{"formula": "TaCoCuAl", "sg": "P4mm", "xc": "PBE", "density of states within about 0.2 eV of the Fermi level [states/eV per atom]": 0.654, "mean Fermi velocity [10⁵ m/s]": 3.500, "Drude plasma energy (mean over directions) [eV]": 4.519, "Drude plasma energy (in the basal plane) [eV]": 5.115, "Drude plasma energy (along c) [eV]": 2.989, "resistivity times mean free path, ρλ (mean over directions) [10⁻¹⁶ Ω m²]": 11.61}
{"formula": "face-centered cubic cobalt metal", "xc": "WC", "net magnetic moment [μB/atom]": 1.62, "experiment": "saturation moment per atom 1.7 μB (fcc, approximate value)"}
{"formula": "RbYCr2O6", "sg": "P4/mmm", "case": "-3.6% uniaxial strain along [100]", "xc": "PBE", "net magnetic moment [μB/atom]": 0.40}
{"formula": "La3Ni4Si4", "sg": "Immm", "xc": "r²SCAN", "calculated band gap [eV]": 0.00, "experiment": "band gap 0 eV (a metal, no gap)"}
{"formula": "YSc5N6", "sg": "Pmmm", "case": "-0.8% biaxial strain in the (001) plane", "xc": "r²SCAN", "lattice constant a [Å]": 3.206, "lattice constant b [Å]": 4.554, "lattice constant c [Å]": 9.758, "density [g/cm³]": 4.635, "mean distance to the nearest neighbour [Å]": 2.252, "shortest distance from Y to its first shell of neighbours [Å]": 2.277}
{"formula": "Mo2SSe2Te", "sg": "P3m1", "case": "+1% biaxial strain in the (0001) plane", "xc": "MACE-MPA-0+D3(BJ) (machine-learned potential)", "volume [Å³/atom]": 21.0}
{"formula": "Al2PAs", "sg": "R3m", "case": "+2.4% biaxial strain in the (0001) plane, other dimensions held", "xc": "PET-OMat-S+D3(BJ) (machine-learned potential)", "energy relative to the unstrained cell [meV/atom]": 14.63, "mean in-plane stress, positive in tension [GPa]": 4.299}
{"formula": "LaSi2 (lanthanum disilicide)", "sg": "P4_132", "case": "on the lattice of SrSi2", "xc": "revTPSS", "density of states within about 0.4 eV of the Fermi level [states/eV per atom]": 0.711}
{"formula": "CdZnPt2F12", "sg": "P-1", "case": "-4.5% biaxial strain in the (001) plane", "xc": "SevenNet-0+D3(BJ) (machine-learned potential)", "energy relative to the unstrained cell [meV/atom]": 7.623, "mean in-plane stress, positive in tension [GPa]": -2.002}
{"formula": "NbMoO5", "sg": "Amm2", "case": "-1.5% uniaxial strain along [001]", "xc": "r²SCAN", "density of states within about 0.2 eV of the Fermi level [states/eV per atom]": 0.156, "spin polarisation near the Fermi level [%]": 65.89, "largest spin moment on one atom [μB]": 0.811}
{"formula": "Zr3Mo2N5", "sg": "R-3m", "case": "at 4 GPa", "xc": "PET-MAD-S 1.6 (machine-learned potential)", "volume [Å³/atom]": 11.1}
{"formula": "Li2TaNbSe6", "sg": "R3", "xc": "MACE-MPA-0 (machine-learned potential)", "volume [Å³/atom]": 23.1}
{"formula": "BeS2", "sg": "Cccm", "case": "+1.5% biaxial strain in the (001) plane", "xc": "PBEsol", "lowest optical phonon at the zone centre (negative if imaginary) [cm⁻¹]": 124.8}
{"formula": "InGa5As3Sb3", "sg": "Cm", "xc": "LDA", "formation energy [eV/atom]": -0.18}
{"formula": "ScCl3 (scandium trichloride)", "sg": "R-3", "case": "+3% biaxial strain in the (0001) plane", "xc": "PBE+D3(BJ)", "lattice constant a [Å]": 6.542, "lattice constant c [Å]": 17.55, "density [g/cm³]": 2.318, "mean distance to the nearest neighbour [Å]": 2.506, "shortest distance from Sc to its first shell of neighbours [Å]": 2.506, "longest distance from Sc to its first shell of neighbours [Å]": 2.508, "experiment": "unstrained ScCl3 (BiI3 type, R-3): a = 6.384, c = 17.78 Å; unstrained ScCl3 (D0_5 type, R-3): density 2.39 g/cm³"}
{"formula": "Ge2CSe6", "sg": "C222", "xc": "PBE", "density [g/cm³]": 3.754, "mean distance to the nearest neighbour [Å]": 2.197, "lattice constant a [Å]": 6.501, "lattice constant b [Å]": 12.33, "lattice constant c [Å]": 6.966, "mean distance from the Se site to its first shell of neighbours [Å]": 2.219}
{"formula": "VTiSi2", "sg": "Pmmm", "xc": "MACE-MPA-0 (machine-learned potential)", "bulk modulus [GPa]": 151}
{"formula": "In2GaAlO6", "sg": "Cm", "case": "+1.5% uniaxial strain along [010]", "xc": "LDA", "energy relative to the unstrained cell [meV/atom]": 1.288, "uniaxial stress, positive in tension [GPa]": 2.820}
{"formula": "Zn3SSe2", "sg": "P3m1", "xc": "LDA", "volume [Å³/atom]": 20.8}
{"formula": "Zn3GeO4", "sg": "Cm", "xc": "HSE06@PBE", "calculated band gap [eV]": 1.07}
{"formula": "Fe3Cu5", "sg": "P4mm", "xc": "MACE-MPA-0 (machine-learned potential)", "bulk modulus [GPa]": 131}
{"formula": "ZrTiO4 (zirconium titanate)", "sg": "P2/c", "case": "+1.2% biaxial strain in the (001) plane", "xc": "rigid-ion Morse (force field)", "volume [Å³/atom]": 12.9}
{"formula": "In4Ga3As7", "sg": "R3m", "case": "R3m order with 14% unlike pairs", "xc": "r²SCAN", "remark": "doubtful: it includes the strain energy of another functional's geometry", "formation energy [eV/atom]": -0.38}
{"formula": "LiBiV4O12", "sg": "P-1", "xc": "CHGNet 0.3.0+D3(BJ) (machine-learned potential)", "volume [Å³/atom]": 11.9}
{"formula": "CdZnSSe", "sg": "P3m1", "xc": "GW (G₀W₀@PBE)", "calculated band gap [eV]": 1.27, "experiment": "Cd0.5Zn0.5S0.5Se0.5 (wurtzite, P63mc): band gap 2.43 eV (film, 300 K, optical transmission)"}
{"formula": "TiCu", "sg": "P-6m2", "xc": "PBEsol", "lowest optical phonon at the zone centre (negative if imaginary) [cm⁻¹]": 121.5}
{"formula": "ZrTiS4", "sg": "P-3m1", "xc": "HSE06", "remark": "doubtful: the step to a band edge, which was taken from another method's bands, may not hold here", "calculated band gap [eV]": 0.78}
{"formula": "Pt6GeSi2", "sg": "P-62m", "case": "+2% biaxial strain in the (0001) plane, other dimensions held", "xc": "PBE", "remark": "doubtful", "energy relative to the unstrained cell [meV/atom]": 13.50}
{"formula": "Mg4TeSeS2", "sg": "Cm", "xc": "revPBE", "mean electron effective mass [m_e]": 0.23}
{"formula": "Ba2Ag2CSe", "sg": "P-6m2", "xc": "RPBE", "remark": "doubtful", "density of states within about 0.2 eV of the Fermi level [states/eV per atom]": 0.084}
{"formula": "half-Heusler ErNiSb", "xc": "r²SCAN", "net magnetic moment [μB/atom]": 1.00}
{"formula": "V2HfCN2", "sg": "I4/mmm", "xc": "PET-OMat-S (machine-learned potential)", "formation energy [eV/atom]": -0.94}